DFT results

Compound  Symmetry  System  Method  Remark  Computed electronic band gap [eV]  experiment
α-quartz SiO$_2$  -  -  DD-RSH-CAM  -  10.77  band gap 9.0 eV (quartz, approximate)
Al3 As6 B1 Ga2  Cm  +2.4% biaxial strain in the (010) plane  HSE06  -  1.19  -
Ga2 Mn2 S5  P$\bar{3}$m1  spins alternating (11-20) planes  HSE06  -  1.26  Ga2 Mn2 S5 (P-3m1): band gap 1.58 eV (powder, diffuse reflectance)
WC-type TaN  -  -  PBEsol  -  0.00  TaN (ε, hexagonal, P-62m): band gap 0 eV (a metal, no gap)
Cu3 Ni1 Pd1 Sc1  R3m  -  MS0  -  0.00  -
Fe5 Ga4 Mn1  P4/mmm  +3.38% shear strain between [100] and [001]  PBEsol  -  0.00  -
gamma-brass Au$_9$In$_4$  -  +3% biaxial strain in the (001) plane, other dimensions held  WC  -  0.00  -
Sn2 Te3  R$\bar{3}$m  on the lattice of Pt2Te3  r²SCAN  -  0.00  -
Au3 Pd1 Sr4  Pmm2  +1.5% uniaxial strain along [001], other dimensions held  r²SCAN  -  0.00  -
C3H5NS2  P-1  -  HSE06+D3(BJ)  -  3.89  -
C$_{24}$H$_{12}$  P2$_1$/c  at 2 GPa  M06-2X  -  4.93  C24H12 (P21/c): optical gap 2.8 eV (film, 100 nm, electron energy-loss spectroscopy)
scheelite SrWO$_4$  I4$_1$/a  -3.6% biaxial strain in the (110) plane, other dimensions held  r²SCAN  -  4.78  -
B1 Mg3 N3  P4/mmm  +1% uniaxial strain along [001]  HSE06  -  1.43  -
Ge3 Si4 Sn1  Pmm2  +1.5% biaxial strain in the (010) plane  GW (G0W0 from PBE)  -  0.78  -
Cu2 Ge1 Hg1 S2 Te2  C2  -  HSE06  -  0.65  -
Ga2 S1 Se1  Cm  -3% uniaxial strain along [100]  DSH  doubtful: the step to a band edge, which was taken from another method's bands, may not hold here  2.27  -
Mg1 O2 Zn1  I$\bar{4}$2d  -0.75% biaxial strain in the (001) plane  GW (G0W0 from PBE)  -  3.84  Mg0.5Zn0.5O (alloy): band gap 4.5 eV (film, metastable solid solution)
Ca2 Mo1 O4  I4/mmm  -  LDA  -  0.00  -
Fe5 Pd1 Pt4  Pmmm  -  PBEsol  -  0.00  -
B20 MnSi  P213  +0.5% uniaxial strain along [001]  PBEsol+DMFT  -  0.00  unstrained MnSi (P213): band gap 0 eV (a metal, no gap)
Sn1 Ti2 V1  Cmcm  -  r²SCAN  -  0.00  -
C4 N5 Se3  P$\bar{1}$  at 4.5 GPa  HSE12  -  0.00  -
Au3 Mg4 Pb1  R$\bar{3}$m  -  BLYP  -  0.00  -
Co2 Fe9 Ni1  P4/mmm  -  PBEsol  -  0.00  -
Bi1 F3  P6$_3$/mmc  -  r²SCAN  -  5.87  -
HfNb3O6  R-3  -  PBEsol  -  0.99  -
As2 Ni1 Ru1 Ti2  I$\bar{4}$2d  -  HSE06  -  0.89  -
UAsTe  P4/nmm  -  N12  -  0.00  UAsTe (UGeTe type, I4/mmm): band gap 0 eV (metallic, no gap)
Pb4Hg3S6Se  R3m  -  HSE06  -  1.10  -
RbZn2Br5  C2  on the lattice of RbZn2I5  r2SCAN+D3(BJ)  -  4.04  -
Ge3 In4 Pb1 Te4  Pm  -  BEEF-vdW  -  0.00  -
C12H8N2O4  P-1  at 4 GPa  HSE06+D3  -  3.33  -